Simulation summary

compound; space group; system; experimental value; functional; result
Pb2HfTiO6; I4mm; at 5 GPa; -; MACE-MPA-0 (machine-learned potential); volume 13.2 Å^3/atom
orthorhombic ordered Sn0.5Ge0.5Te; Pmn21; -; -; rVV10; calculated smallest valence-to-conduction band gap at the same k-point 0.391 eV
tetragonal LaNi2Si2; I4/mmm; -; a = 4.112, c = 9.712 Å (polycrystal, Guinier powder X-ray diffraction); GGA-PBE; "ρ_calc 6.314 g/cc; mean nearest-neighbor separation 2.518 Å; cell length a 4.124 Å; c-axis length 9.661 Å; mean distance d_avg of the 5 nearest atoms from the Si site 2.395 Å"
ScB3N4; P3m1; -; -; GW (G0W0@PBE); calculated smallest valence-to-conduction band gap at the same k-point 3.011 eV
trigonal ordered Cd0.75Zn0.25Se0.75Te0.25; P3m1; -; -; GGA-PBEsol; calculated E_gap 0.48 eV
tetragonal HfTaNb2N4; P4/mmm; -; -; SevenNet-0 (machine-learned potential); formation energy from the elements -1.19 eV/atom
cubic InF3; Pm-3m; under biaxial strain of -1% in the (110) plane; unstrained InF3 (R-3c): band gap = 8.2 eV; DFT-LDA; calculated smallest valence-to-conduction band gap at the same k-point 4.266 eV
cubic BiS; Fm-3m; -; -; GGA-PBE; volume 26.3 Å^3/atom